Simulation summary

Within GW (G₀W₀@r2SCAN), Li2PbGeSeS3 (#8) (remark: doubtful: the result may have an error that comes from the set-up or the analysis) is found to have a calculated band gap Eg of 2.95 eV.

Within HSE06, SrNiF6 (R-3m) (at 12 GPa) is found to have a calculated band gap Eg of 4.06 eV.

Within mBJ, LuGeNO2 (#74) (at the lattice parameters of LaGeNO2) is found to have a calculated band gap Eg of 1.90 eV.

HgAl2 (#225) (at the lattice parameters of AuAl2) was studied in HSE06, where its calculated band gap Eg equals 0.00 eV.

Y5SbP4 (Immm) (+2.25% shear strain between [010] and [001]) was studied in r²SCAN, where its calculated band gap Eg equals 0.00 eV.

gallium orthotantalate (GaTaO4) (#109) was studied in HSE06, where its calculated band gap Eg equals 4.01 eV. Experiment gives GaTaO4 (P2/c) a band gap of 4.61 eV (powder, diffuse reflectance).

stannite-type Cu2CdSnTe4 (under uniaxial strain of +2.25% in the [100] direction) was studied in r²SCAN (remark: doubtful: the gap is so narrow that the bands may be crossed or inverted), where its calculated band gap Eg equals 0.11 eV.

LiFeHf2O6 (#146) was studied in HSE06, where its calculated band gap Eg equals 3.89 eV.

CdLa2N2 (I4/mmm) was studied in SOGGA, where its calculated band gap Eg equals 0.00 eV.

Na2InSbIBr5 (#1) was studied in DSH, where its calculated band gap Eg equals 2.93 eV.

GaAlBiSb (Cc) was studied in r²SCAN, where its calculated band gap Eg equals 0.22 eV.

Within HSEsol, MgZnO2 (#12) (under uniaxial strain of -2% in the [010] direction) is found to have a calculated band gap Eg of 3.93 eV. As measured, Mg0.5Zn0.5O (alloy) has a band gap of 4.5 eV (film, metastable solid solution).

Within r²SCAN, famatinite Cu3SbS4 (under uniaxial strain of -2% in the [100] direction) is found to have a calculated band gap Eg of 0.00 eV. As measured, unstrained Cu3SbS4 (famatinite, I-42m) has a band gap of 0.74 eV (298 K).

In3Se2SF3 (R32) was studied in optPBE-vdW, where its calculated band gap Eg equals 0.68 eV.

rutile GeO2 (P42/mnm) was studied in TASK, where its calculated band gap Eg equals 3.13 eV. When it is measured, the band gap is 4.68 eV (rutile, 10 K, optical absorption).

Cd2InSbO6 (#146) was studied in HSE06, where its calculated band gap Eg equals 2.43 eV.